Relaxed structures from a DFT study of Fe on Hf's site in HfO2 (P21/c)

They can include metastable forms and reference structures, such as a clean host or a free molecule. Learned potentials proposed many of the starting structures, and made any amorphous part.

A periodic cell (FeHf23O48, charge +2, net moment 4 μB), relaxed in DD-RSH-CAM with forces of up to 0.24 eV/Å left:
72
Lattice="5.9776 -5.1817 -5.2301 5.9776 5.1817 -5.2301 3.3847 0 10.4407" pbc="T T T"
O 8.508 0.898 -7.046
Hf 10.198 -0.192 -6.74
Hf 7.33 2.388 -6.303
O 9.024 -1.761 -5.889
O 10.848 1.288 -5.317
O 6.243 -1.226 -5.131
O 11.377 -1.214 -5.091
O 6.175 3.982 -5.062
O 7.032 -3.792 -4.715
O 8.076 1.7 -4.435
Hf 4.684 -2.338 -4.093
Hf 9.963 -2.273 -4.101
Hf 9.759 2.804 -4.13
Hf 6.905 0.206 -3.714
Hf 12.048 0.266 -3.691
O 8.593 -0.967 -3.385
O 5.393 -3.948 -2.653
O 5.351 1.309 -2.73
O 10.477 1.336 -2.719
O 5.769 -1.328 -2.501
O 10.956 -1.303 -2.503
O 5.78 3.803 -2.444
O 7.772 -4.068 -2.008
O 12.847 0.952 -1.858
O 7.677 0.89 -1.843
O 2.546 0.954 -1.842
Hf 4.202 -0.178 -1.524
Hf 9.362 -0.21 -1.53
Hf 6.376 -2.737 -1.08
Hf 6.49 2.339 -1.093
O 3.04 -1.676 -0.75
O 8.146 -1.716 -0.824
O 8.134 3.552 -0.774
O 4.879 1.296 -0.102
O 10.044 1.27 -0.122
O 10.461 -1.256 0.092
O 5.355 -1.245 0.112
O 7.237 -3.518 0.692
O 7.225 1.69 0.763
O 12.401 1.662 0.77
Hf 8.893 -2.369 1.036
Hf 8.922 2.799 1.081
Hf 6.039 0.214 1.52
Hf 11.148 0.229 1.508
Fe 0.867 -0.154 1.713
O 7.702 -0.916 1.831
O 12.795 -0.953 1.898
O 2.595 -0.883 1.886
O 7.73 4.264 1.859
O 9.6 -3.823 2.433
O 9.589 1.347 2.481
O 4.438 1.356 2.472
O 4.941 -1.326 2.734
O 10.019 -1.271 2.672
O 10.05 3.859 2.734
O 6.766 0.907 3.372
Hf 3.457 -0.262 3.711
Hf 8.465 -0.179 3.698
Hf 8.485 4.913 3.674
Hf 10.731 -2.685 3.943
Hf 5.598 2.38 4.147
Hf 5.642 -2.808 4.159
O 7.302 -1.659 4.494
O 7.28 3.5 4.46
O 9.166 -3.76 5.012
O 4.036 1.243 5.074
O 9.145 1.291 5.096
O 4.511 -1.274 5.342
O 6.345 1.687 5.986
Hf 8.032 2.792 6.317
Hf 5.162 0.215 6.734
O 6.846 -0.902 7.08

A periodic cell (FeHf23O48, charge -1, net moment 5 μB), relaxed in DD-RSH-CAM with forces of up to 0.18 eV/Å left:
72
Lattice="5.9776 -5.1817 -5.2301 5.9776 5.1817 -5.2301 3.3847 0 10.4407" pbc="T T T"
O 8.478 0.887 -7.047
Hf 10.213 -0.211 -6.776
Hf 7.297 -2.832 -6.305
Hf 7.3 2.401 -6.304
O 9.005 -1.715 -6.014
O 10.861 1.255 -5.356
O 11.312 -1.266 -5.103
O 6.208 -1.241 -5.109
O 6.222 3.98 -5.088
O 8.012 -3.504 -4.437
O 8.049 1.715 -4.434
Hf 9.72 -2.397 -4.153
Hf 9.752 2.821 -4.145
Hf 6.868 0.217 -3.707
Hf 11.98 0.208 -3.708
O 8.575 -0.883 -3.405
O 5.322 -3.879 -2.745
O 5.315 1.317 -2.743
O 10.417 1.335 -2.743
O 5.789 -1.345 -2.502
O 10.881 -1.333 -2.494
O 5.754 3.815 -2.476
O 7.628 -4.306 -1.841
O 2.518 0.876 -1.834
O 7.618 0.881 -1.825
O 12.724 0.887 -1.841
Hf 4.22 -0.224 -1.541
Hf 9.325 -0.215 -1.532
Hf 14.461 -0.188 -1.518
Hf 6.442 -2.836 -1.122
Hf 6.431 2.381 -1.094
O 3.046 -1.718 -0.797
O 8.151 -1.717 -0.803
O 8.147 3.469 -0.792
O 4.877 1.254 -0.13
O 9.988 1.26 -0.127
O 5.347 -1.257 0.111
O 10.454 -1.254 0.115
O 7.191 -3.483 0.774
O 7.186 1.711 0.789
O 12.295 1.708 0.777
Hf 8.894 -2.381 1.072
Hf 8.89 2.816 1.083
Hf 6.007 0.214 1.514
Hf 11.117 0.221 1.527
Fe 1.003 0.205 1.578
O 2.601 -0.878 1.819
O 7.715 -0.884 1.813
O 12.81 -0.884 1.814
O 7.713 4.301 1.823
O 9.579 -3.857 2.452
O 4.453 1.33 2.48
O 9.553 1.341 2.486
O 4.915 -1.332 2.724
O 10.013 -1.335 2.726
O 10.028 3.856 2.723
O 6.76 0.89 3.39
Hf 3.336 -0.211 3.68
Hf 8.463 -0.215 3.696
Hf 5.578 -2.801 4.136
Hf 5.592 2.383 4.137
O 7.269 -1.691 4.428
O 7.292 3.493 4.435
O 9.067 -3.851 5.019
O 4.029 1.265 5.087
O 9.131 1.276 5.092
O 4.475 -1.256 5.34
O 6.345 1.717 6.002
Hf 8.068 -2.426 6.297
Hf 8.069 2.852 6.311
Hf 5.172 0.216 6.73
O 6.865 -0.898 7.034

A periodic cell (FeHf23O48, charge -2, net moment 4 μB), relaxed in DD-RSH-CAM with forces of up to 0.22 eV/Å left:
72
Lattice="5.9776 -5.1817 -5.2301 5.9776 5.1817 -5.2301 3.3847 0 10.4407" pbc="T T T"
O 8.454 0.862 -7.036
Hf 10.224 -0.194 -6.783
Hf 7.317 -2.834 -6.29
Hf 7.293 2.404 -6.304
O 9.021 -1.702 -6.041
O 10.87 1.236 -5.324
O 6.184 3.899 -5.176
O 11.327 -1.265 -5.103
O 6.214 -1.244 -5.109
O 8.049 -3.43 -4.47
O 8.044 1.716 -4.436
Hf 9.712 -2.393 -4.169
Hf 9.756 2.82 -4.136
Hf 6.87 0.216 -3.711
Hf 11.978 0.209 -3.701
O 8.592 -0.857 -3.412
O 5.313 1.31 -2.751
O 5.223 -3.808 -2.668
O 10.416 1.339 -2.725
O 5.809 -1.334 -2.503
O 10.884 -1.323 -2.487
O 5.715 3.786 -2.467
O 7.618 -4.303 -1.76
O 2.521 0.866 -1.841
O 7.615 0.879 -1.821
O 12.721 0.877 -1.827
Hf 4.223 -0.231 -1.546
Hf 9.322 -0.213 -1.529
Hf 14.466 -0.199 -1.522
Hf 6.441 -2.845 -1.106
Hf 6.424 2.385 -1.099
O 3.057 -1.735 -0.811
O 8.155 -1.712 -0.8
O 8.147 3.455 -0.794
O 4.883 1.249 -0.137
O 9.986 1.26 -0.122
O 5.35 -1.256 0.106
O 10.454 -1.25 0.118
O 7.177 -3.454 0.818
O 7.183 1.714 0.795
O 12.285 1.721 0.789
Hf 8.897 -2.385 1.074
Hf 8.89 2.817 1.075
Hf 6.007 0.211 1.519
Hf 11.12 0.221 1.531
Fe 0.953 0.195 1.577
O 2.688 -0.915 1.841
O 7.729 -0.868 1.804
O 12.815 -0.87 1.792
O 7.717 4.305 1.816
O 9.582 -3.866 2.451
O 4.46 1.338 2.478
O 9.547 1.345 2.485
O 4.976 -1.333 2.732
O 10.011 -1.339 2.723
O 10.041 3.853 2.693
O 6.763 0.891 3.394
Hf 3.312 -0.212 3.655
Hf 8.464 -0.22 3.697
Hf 5.587 -2.797 4.138
Hf 5.582 2.381 4.133
O 7.275 -1.693 4.424
O 7.259 3.499 4.423
O 9.047 -3.844 5.004
O 4.032 1.268 5.092
O 9.125 1.252 5.091
O 4.473 -1.254 5.326
O 6.343 1.717 6
Hf 8.076 -2.435 6.304
Hf 8.069 2.853 6.296
Hf 5.172 0.212 6.721
O 6.874 -0.894 7.024

A periodic cell (FeHf23O48, charge -3, net moment 3 μB), relaxed in DD-RSH-CAM with forces of up to 0.21 eV/Å left:
72
Lattice="5.9776 -5.1817 -5.2301 5.9776 5.1817 -5.2301 3.3847 0 10.4407" pbc="T T T"
O 8.454 0.861 -7.034
Hf 10.215 -0.204 -6.775
Hf 7.261 -2.905 -6.273
Hf 7.305 2.42 -6.317
O 9.042 -1.733 -6.063
O 10.882 1.238 -5.323
O 6.221 3.878 -5.158
O 11.346 -1.257 -5.107
O 6.214 -1.224 -5.116
O 8.051 -3.443 -4.467
O 8.068 1.718 -4.453
Hf 9.71 -2.389 -4.201
Hf 9.775 2.832 -4.147
Hf 6.879 0.226 -3.732
Hf 12.006 0.223 -3.695
O 8.6 -0.853 -3.423
O 5.344 1.326 -2.773
O 10.423 1.352 -2.734
O 5.228 -3.797 -2.645
O 5.835 -1.319 -2.515
O 10.898 -1.306 -2.5
O 5.72 3.801 -2.465
O 2.583 0.881 -1.902
O 7.638 -4.284 -1.775
O 7.636 0.9 -1.839
O 12.738 0.923 -1.847
Hf 4.229 -0.209 -1.574
Hf 9.338 -0.199 -1.543
Hf 14.545 -0.144 -1.521
Hf 6.444 -2.836 -1.12
Hf 6.437 2.396 -1.11
O 3.073 -1.726 -0.823
O 8.163 -1.69 -0.814
O 8.155 3.477 -0.804
O 4.903 1.258 -0.151
O 9.988 1.27 -0.134
O 5.361 -1.247 0.1
O 10.474 -1.233 0.1
O 7.192 -3.443 0.793
O 7.199 1.725 0.781
O 12.253 1.765 0.807
Hf 8.915 -2.363 1.062
Hf 8.908 2.839 1.067
Fe 0.932 0.19 1.54
Hf 6.016 0.222 1.503
Hf 11.119 0.23 1.527
O 2.685 -0.911 1.832
O 7.728 -0.859 1.797
O 12.821 -0.846 1.784
O 7.742 4.321 1.801
O 9.569 -3.845 2.401
O 4.476 1.351 2.458
O 9.552 1.358 2.477
O 4.986 -1.32 2.72
O 10.006 -1.33 2.705
O 10.088 3.856 2.663
O 6.778 0.902 3.374
Hf 3.327 -0.194 3.64
Hf 8.48 -0.217 3.692
Hf 5.596 -2.785 4.133
Hf 5.62 2.406 4.114
O 7.274 -1.666 4.426
O 7.301 3.509 4.409
O 8.916 -3.8 5.069
O 4.055 1.296 5.064
O 9.141 1.262 5.074
O 4.476 -1.23 5.307
O 6.363 1.736 5.974
Hf 8.082 -2.419 6.315
Hf 8.079 2.876 6.283
Hf 5.191 0.234 6.709
O 6.893 -0.868 7.005

A periodic cell (FeHf23O48, charge -4, net moment 4 μB), relaxed in DD-RSH-CAM with forces of up to 0.16 eV/Å left:
72
Lattice="5.9776 -5.1817 -5.2301 5.9776 5.1817 -5.2301 3.3847 0 10.4407" pbc="T T T"
O 8.488 0.903 -7.053
Hf 10.281 -0.182 -6.753
Hf 7.334 -2.856 -6.303
Hf 7.295 2.397 -6.307
O 9.01 -1.677 -6.025
O 10.696 1.294 -5.276
O 6.18 3.906 -5.171
O 11.291 -1.326 -5.085
O 6.218 -1.25 -5.102
O 8.058 -3.465 -4.513
O 8.013 1.724 -4.429
Hf 9.697 -2.399 -4.151
Hf 9.761 2.823 -4.121
Hf 11.956 0.202 -3.755
Hf 6.863 0.211 -3.706
O 8.558 -0.888 -3.388
O 5.309 1.288 -2.767
O 5.269 -3.849 -2.709
O 10.402 1.337 -2.711
O 5.785 -1.357 -2.502
O 10.848 -1.352 -2.482
O 5.725 3.755 -2.478
O 7.841 -4.109 -1.867
O 2.549 0.888 -1.877
O 7.625 0.896 -1.84
O 12.715 0.878 -1.841
Hf 4.226 -0.247 -1.549
Hf 9.33 -0.24 -1.511
Hf 14.445 -0.204 -1.527
Hf 6.453 -2.939 -1.073
Hf 6.439 2.38 -1.106
O 3.016 -1.693 -0.787
O 8.122 3.512 -0.777
O 8.123 -1.655 -0.741
O 4.897 1.246 -0.159
O 9.991 1.252 -0.123
O 5.323 -1.244 0.114
O 10.462 -1.241 0.134
O 7.212 1.687 0.749
O 12.306 1.704 0.767
O 7.132 -3.412 0.858
Hf 8.9 -2.377 1.086
Hf 8.885 2.824 1.074
Hf 6.027 0.209 1.498
Hf 11.139 0.221 1.532
Fe 0.981 0.155 1.575
O 7.724 -0.871 1.828
O 12.833 -0.863 1.808
O 7.696 4.295 1.818
O 2.644 -0.925 1.876
O 9.581 -3.873 2.47
O 4.504 1.312 2.451
O 9.578 1.341 2.475
O 4.993 -1.339 2.721
O 10.028 -1.337 2.727
O 10.021 3.847 2.697
O 6.869 0.952 3.317
Hf 3.382 -0.18 3.669
Hf 8.466 -0.222 3.685
Hf 5.582 -2.809 4.128
Hf 5.569 2.292 4.168
O 7.267 -1.677 4.432
O 7.263 3.495 4.434
O 9.035 -3.836 4.993
O 9.123 1.249 5.083
O 3.887 1.328 5.16
O 4.454 -1.315 5.338
O 6.333 1.753 6.033
Hf 8.093 -2.433 6.307
Hf 8.062 2.856 6.29
Hf 5.162 0.209 6.671
O 6.854 -0.926 7.026

A periodic cell (FeHf23O48, charge +2, net moment 4 μB), relaxed in DD-RSH-CAM with forces of up to 0.23 eV/Å left:
72
Lattice="5.9776 -5.1817 -5.2301 5.9776 5.1817 -5.2301 3.3847 0 10.4407" pbc="T T T"
O 8.492 0.92 -7.069
Hf 10.164 -0.222 -6.74
Hf 7.333 2.433 -6.318
O 8.987 -1.721 -5.953
O 10.834 1.278 -5.354
O 11.325 -1.252 -5.111
O 6.174 -1.223 -5.138
O 6.201 4.037 -5.067
O 8.048 1.72 -4.444
O 7.975 -3.567 -4.303
Hf 4.702 -2.459 -4.096
Hf 9.846 -2.349 -4.125
Hf 9.727 2.816 -4.145
Hf 6.863 0.223 -3.721
Hf 11.993 0.223 -3.726
O 8.527 -0.979 -3.4
O 5.417 -3.898 -2.746
O 5.315 1.331 -2.743
O 10.392 1.301 -2.748
O 5.758 -1.328 -2.512
O 10.89 -1.333 -2.517
O 5.782 3.831 -2.464
O 7.627 0.884 -1.852
O 12.761 0.988 -1.908
O 2.492 0.896 -1.794
O 7.664 -4.303 -1.727
Hf 4.204 -0.177 -1.554
Hf 9.296 -0.25 -1.547
Hf 14.452 -0.16 -1.529
Hf 6.354 -2.731 -1.08
Hf 11.444 2.284 -1.114
Hf 6.462 2.36 -1.09
O 3.053 -1.684 -0.785
O 8.105 -1.701 -0.792
O 8.156 3.506 -0.776
O 9.968 1.223 -0.129
O 4.867 1.265 -0.118
O 5.352 -1.257 0.113
O 10.449 -1.278 0.089
O 7.244 -3.576 0.643
O 12.323 1.678 0.725
O 7.197 1.693 0.786
Hf 8.9 -2.39 1.035
Hf 8.874 2.836 1.096
Hf 6.037 0.194 1.521
Hf 11.146 0.212 1.499
Fe 0.847 -0.073 1.688
O 2.591 -0.851 1.863
O 7.714 -0.942 1.857
O 12.819 -0.898 1.855
O 7.694 4.291 1.85
O 9.585 -3.834 2.426
O 4.474 1.316 2.487
O 9.571 1.343 2.472
O 4.924 -1.374 2.718
O 10.042 -1.31 2.699
O 10.02 3.874 2.726
O 6.779 0.854 3.413
Hf 8.556 -0.095 3.643
Hf 3.469 -0.261 3.71
Hf 10.639 -2.769 4.049
Hf 5.607 2.386 4.141
O 7.217 -1.651 4.427
O 7.284 3.524 4.444
O 9.021 -3.724 4.935
O 4.059 1.233 5.08
O 9.147 1.325 5.079
O 4.514 -1.29 5.328
O 6.343 1.722 6.008
Hf 8.035 2.83 6.3
Hf 5.167 0.215 6.73
O 6.861 -0.899 6.99

A periodic cell (FeHf23O48, charge +4, net moment 4 μB), relaxed in DD-RSH-CAM with forces of up to 0.14 eV/Å left:
72
Lattice="5.9776 -5.1817 -5.2301 5.9776 5.1817 -5.2301 3.3847 0 10.4407" pbc="T T T"
O 8.514 0.908 -7.078
Hf 10.164 -0.234 -6.76
Hf 7.364 2.363 -6.329
O 8.99 -1.705 -5.965
O 10.85 1.281 -5.401
O 11.316 -1.251 -5.131
O 6.214 -1.24 -5.112
O 6.166 4.192 -5.055
O 7.91 -3.594 -4.391
O 8.062 1.736 -4.43
Hf 9.833 2.686 -4.19
Hf 9.834 -2.34 -4.14
Hf 4.787 2.904 -4.127
Hf 12.034 0.196 -3.75
Hf 6.87 0.22 -3.7
O 8.534 -0.974 -3.402
O 5.426 -3.843 -2.815
O 10.449 1.271 -2.776
O 5.332 1.383 -2.722
O 10.903 -1.362 -2.55
O 5.723 -1.273 -2.497
O 5.812 3.873 -2.465
O 12.752 0.872 -1.889
O 7.709 -4.307 -1.788
O 2.465 0.936 -1.776
O 7.644 0.88 -1.843
Hf 14.396 -0.264 -1.585
Hf 9.327 -0.222 -1.557
Hf 4.184 -0.145 -1.516
Hf 6.387 -2.682 -1.097
Hf 6.459 2.348 -1.092
O 8.158 3.522 -0.88
O 8.145 -1.723 -0.818
O 3.044 -1.663 -0.745
O 10.006 1.235 -0.15
O 4.85 1.267 -0.093
O 5.37 -1.265 0.112
O 10.475 -1.298 0.088
O 7.217 -3.534 0.673
O 7.186 1.691 0.765
O 12.315 1.696 0.776
Hf 8.876 -2.376 1.052
Hf 8.896 2.737 1.059
Hf 6.021 0.196 1.527
Hf 11.123 0.205 1.487
Fe 0.781 0.055 1.738
O 7.703 -0.899 1.832
O 7.728 4.241 1.797
O 12.794 -0.979 1.851
O 2.548 -0.897 1.855
O 9.533 -3.828 2.473
O 4.388 1.298 2.492
O 9.569 1.32 2.47
O 4.897 -1.374 2.708
O 10.019 -1.299 2.689
O 10.029 3.833 2.738
O 6.716 0.87 3.445
Hf 8.456 -0.184 3.697
Hf 3.541 -0.25 3.797
Hf 10.67 -2.691 4.023
Hf 5.619 -2.854 4.125
Hf 5.563 2.426 4.08
O 7.307 -1.724 4.436
O 7.288 3.451 4.453
O 8.937 -3.742 4.912
O 4.118 1.235 5.146
O 9.142 1.336 5.098
O 4.498 -1.302 5.361
O 6.4 1.694 6.069
Hf 7.984 -2.311 6.339
Hf 5.043 0.13 6.832
O 6.816 -0.806 7.044

A periodic cell (FeHf23O48, charge +3, net moment 3 μB), relaxed in DD-RSH-CAM with forces of up to 0.15 eV/Å left:
72
Lattice="5.9776 -5.1817 -5.2301 5.9776 5.1817 -5.2301 3.3847 0 10.4407" pbc="T T T"
O 8.513 0.913 -7.05
Hf 10.157 -0.227 -6.732
Hf 7.324 2.421 -6.316
O 9 -1.718 -5.957
O 10.83 1.278 -5.347
O 11.349 -1.255 -5.123
O 6.198 -1.229 -5.131
O 6.202 4.052 -5.101
O 8.056 1.723 -4.438
O 8.001 -3.603 -4.325
Hf 4.717 -2.453 -4.097
Hf 9.859 -2.355 -4.132
Hf 9.739 2.808 -4.118
Hf 6.92 0.211 -3.733
Hf 12.001 0.228 -3.729
O 8.544 -0.963 -3.415
O 5.491 -3.94 -2.76
O 5.304 1.485 -2.765
O 10.392 1.305 -2.734
O 5.748 -1.292 -2.495
O 10.893 -1.329 -2.537
O 5.801 3.667 -2.509
O 12.766 1.001 -1.911
O 2.506 0.899 -1.788
O 7.6 0.855 -1.841
O 7.617 -4.355 -1.597
Hf 14.466 -0.128 -1.565
Hf 4.168 -0.216 -1.49
Hf 9.314 -0.243 -1.54
Hf 6.374 -2.733 -1.069
Hf 11.452 2.298 -1.105
Hf 6.542 2.351 -0.987
O 3.043 -1.683 -0.76
O 8.122 -1.699 -0.798
O 8.213 3.454 -0.763
O 4.899 1.249 -0.105
O 9.982 1.23 -0.117
O 5.345 -1.274 0.135
O 10.466 -1.267 0.08
O 7.25 -3.554 0.654
O 12.331 1.702 0.747
O 7.226 1.694 0.852
Hf 8.921 -2.381 1.036
Hf 8.92 2.844 1.124
Hf 6.04 0.177 1.546
Hf 11.155 0.217 1.5
Fe 0.875 -0.055 1.599
O 12.863 -0.85 1.832
O 7.725 4.323 1.815
O 7.724 -0.942 1.861
O 2.575 -0.821 1.874
O 9.602 -3.827 2.43
O 4.476 1.319 2.493
O 9.595 1.345 2.492
O 4.908 -1.37 2.725
O 10.06 -1.305 2.695
O 10.043 3.879 2.722
O 6.774 0.84 3.433
Hf 8.558 -0.101 3.646
Hf 3.461 -0.244 3.728
Hf 10.65 -2.765 4.05
Hf 5.59 2.385 4.112
O 7.231 -1.649 4.436
O 7.278 3.537 4.375
O 9.037 -3.726 4.945
O 4.055 1.246 5.082
O 9.152 1.319 5.082
O 4.54 -1.272 5.338
O 6.334 1.745 5.987
Hf 7.992 2.873 6.196
Hf 5.186 0.224 6.729
O 6.898 -0.859 7.007

A periodic cell (FeHf23O48, charge +4, net moment 4 μB), relaxed in HSE06 with forces of up to 0.10 eV/Å left:
72
Lattice="5.9776 -5.1817 -5.2301 5.9776 5.1817 -5.2301 3.3847 0 10.4407" pbc="T T T"
O 8.529 0.867 -7.083
Hf 10.214 -0.242 -6.793
Hf 7.335 -2.761 -6.397
Hf 7.374 2.275 -6.389
O 9.034 -1.731 -6.011
O 10.803 1.292 -5.366
O 11.356 -1.246 -5.177
O 6.215 -1.315 -5.132
O 6.161 5.112 -4.97
O 7.986 1.751 -4.368
O 7.969 -3.427 -4.323
Hf 9.852 -2.363 -4.131
Hf 9.719 2.792 -4.149
Hf 6.845 0.148 -3.761
Hf 11.973 0.257 -3.789
O 8.581 -0.937 -3.427
O 5.449 -3.886 -2.754
O 10.376 1.302 -2.769
O 5.344 1.286 -2.697
O 10.978 -1.365 -2.552
O 5.799 3.812 -2.561
O 5.772 -1.314 -2.505
O 12.684 0.868 -1.9
O 2.495 0.89 -1.784
O 7.687 0.86 -1.816
O 7.597 -4.358 -1.685
Hf 14.355 -0.221 -1.706
Hf 9.471 -0.284 -1.554
Hf 4.185 -0.21 -1.504
Hf 6.394 -2.72 -1.065
Hf 6.388 2.419 -1.083
O 8.196 3.35 -0.919
O 2.991 -1.714 -0.759
O 8.136 -1.649 -0.83
O 10.009 1.213 -0.149
O 4.829 1.267 -0.095
O 5.325 -1.255 0.104
O 10.513 -1.3 0.054
O 7.168 1.683 0.748
O 7.188 -3.444 0.751
O 12.319 1.671 0.764
Hf 8.904 -2.379 1.051
Hf 8.893 2.725 1.05
Hf 6.003 0.196 1.52
Hf 11.126 0.177 1.467
O 7.72 4.297 1.693
O 7.708 -0.907 1.813
O 12.804 -0.943 1.833
O 2.482 -0.715 1.804
Fe 0.981 0.211 2.001
O 9.545 -3.855 2.458
O 4.438 1.322 2.521
O 9.578 1.281 2.45
O 4.849 -1.354 2.696
O 10.046 -1.349 2.679
O 10.005 3.802 2.789
O 6.766 0.855 3.395
Hf 3.421 -0.231 3.748
Hf 8.46 -0.233 3.659
Hf 5.571 -2.818 4.123
Hf 5.621 2.34 4.13
O 7.298 -1.744 4.435
O 7.456 3.412 4.463
O 9.058 -3.973 5.007
O 4.04 1.241 5.101
O 9.158 1.292 5.091
O 4.475 -1.29 5.351
O 6.317 1.669 6.046
Hf 7.986 -2.37 6.324
Hf 7.948 2.724 6.36
Hf 5.109 0.168 6.773
O 6.818 -0.919 7.074

A periodic cell (FeHf23O48, charge +3, net moment 5 μB), relaxed in HSE06 with forces of up to 0.25 eV/Å left:
72
Lattice="5.9776 -5.1817 -5.2301 5.9776 5.1817 -5.2301 3.3847 0 10.4407" pbc="T T T"
O 8.549 0.853 -7.092
Hf 10.243 -0.267 -6.798
Hf 7.334 -2.749 -6.39
Hf 7.395 2.259 -6.401
O 9.042 -1.74 -6.023
O 10.802 1.286 -5.373
O 11.359 -1.245 -5.171
O 6.216 -1.315 -5.12
O 6.152 5.101 -4.961
O 7.996 1.759 -4.424
O 7.983 -3.437 -4.324
Hf 9.723 2.79 -4.161
Hf 9.879 -2.353 -4.139
Hf 11.951 0.245 -3.775
Hf 6.863 0.185 -3.707
O 8.575 -0.946 -3.45
O 5.47 -3.908 -2.765
O 10.383 1.318 -2.776
O 5.284 1.276 -2.727
O 5.817 3.774 -2.565
O 5.748 -1.347 -2.504
O 10.943 -1.338 -2.542
O 12.685 0.871 -1.885
O 7.615 0.824 -1.847
O 2.488 0.883 -1.772
O 7.603 -4.365 -1.69
Hf 14.353 -0.217 -1.7
Hf 9.342 -0.233 -1.563
Hf 4.199 -0.207 -1.51
Hf 6.404 -2.733 -1.064
Hf 6.475 2.334 -1.119
O 8.203 3.405 -0.864
O 3.009 -1.715 -0.782
O 8.161 -1.737 -0.83
O 9.995 1.234 -0.152
O 4.854 1.261 -0.102
O 5.335 -1.259 0.111
O 10.489 -1.282 0.063
O 7.172 -3.449 0.78
O 7.18 1.697 0.779
O 12.318 1.673 0.763
Hf 8.897 -2.38 1.051
Hf 8.897 2.75 1.058
Hf 6.011 0.205 1.523
Hf 11.128 0.175 1.461
O 7.708 4.301 1.721
O 7.717 -0.894 1.813
O 12.816 -0.939 1.823
O 2.484 -0.721 1.799
Fe 0.997 0.201 1.996
O 9.545 -3.851 2.464
O 4.446 1.336 2.513
O 9.587 1.28 2.451
O 4.848 -1.345 2.698
O 10.049 -1.342 2.69
O 10.005 3.807 2.791
O 6.755 0.858 3.416
Hf 8.458 -0.223 3.675
Hf 3.419 -0.232 3.757
Hf 5.563 -2.819 4.12
Hf 5.593 2.369 4.125
O 7.303 -1.749 4.429
O 7.438 3.418 4.454
O 9.071 -3.977 5.015
O 4.036 1.24 5.104
O 9.157 1.305 5.084
O 4.497 -1.281 5.357
O 6.296 1.697 6.052
Hf 7.991 -2.362 6.324
Hf 7.949 2.724 6.35
Hf 5.114 0.179 6.773
O 6.819 -0.906 7.059

A periodic cell (FeHf23O48, charge +2, net moment 4 μB), relaxed in HSE06 with forces of up to 0.32 eV/Å left:
72
Lattice="5.9776 -5.1817 -5.2301 5.9776 5.1817 -5.2301 3.3847 0 10.4407" pbc="T T T"
O 8.475 0.878 -7.02
Hf 10.183 -0.197 -6.743
Hf 7.339 2.383 -6.293
O 9.035 -1.768 -5.898
O 10.853 1.284 -5.334
O 6.248 -1.207 -5.15
O 11.392 -1.218 -5.086
O 6.227 4.072 -4.936
O 7.015 -3.761 -4.668
O 8.085 1.713 -4.411
Hf 9.804 2.777 -4.168
Hf 9.973 -2.276 -4.098
Hf 6.903 0.208 -3.713
Hf 12.061 0.26 -3.694
O 8.601 -0.967 -3.402
O 5.278 -3.921 -2.711
O 5.344 1.313 -2.718
O 10.481 1.332 -2.732
O 5.798 -1.337 -2.516
O 10.979 -1.304 -2.499
O 5.774 3.811 -2.42
O 7.638 -4.297 -2.023
O 12.846 0.961 -1.853
O 2.541 0.937 -1.815
O 7.666 0.865 -1.827
Hf 4.222 -0.196 -1.518
Hf 9.365 -0.217 -1.533
Hf 14.479 -0.233 -1.549
Hf 6.417 -2.804 -1.151
Hf 6.492 2.331 -1.081
O 8.167 -1.743 -0.852
O 3.058 -1.7 -0.772
O 8.16 3.509 -0.808
O 4.863 1.282 -0.091
O 10.018 1.272 -0.129
O 5.383 -1.256 0.097
O 10.476 -1.246 0.087
O 7.257 -3.546 0.655
O 7.212 1.703 0.785
O 12.363 1.687 0.774
Hf 8.896 -2.367 1.026
Hf 8.927 2.803 1.083
Hf 6.024 0.206 1.516
Hf 11.135 0.237 1.503
O 7.696 -0.921 1.821
O 2.56 -0.838 1.792
Fe 0.932 -0.112 1.812
O 12.781 -0.948 1.895
O 7.75 4.282 1.851
O 9.589 -3.825 2.434
O 4.439 1.361 2.479
O 9.575 1.35 2.482
O 4.879 -1.317 2.708
O 10.024 -1.277 2.66
O 10.062 3.864 2.771
O 6.764 0.895 3.388
Hf 3.407 -0.211 3.712
Hf 8.471 -0.179 3.697
Hf 10.733 -2.682 3.946
Hf 5.616 -2.789 4.153
Hf 5.622 2.383 4.15
O 7.293 -1.661 4.47
O 7.347 3.494 4.46
O 9.166 -3.742 5.009
O 4.04 1.256 5.071
O 9.145 1.318 5.11
O 4.511 -1.259 5.351
O 6.346 1.713 6.011
Hf 8.06 -2.341 6.344
Hf 8.052 2.817 6.349
Hf 5.171 0.221 6.741
O 6.858 -0.885 7.07
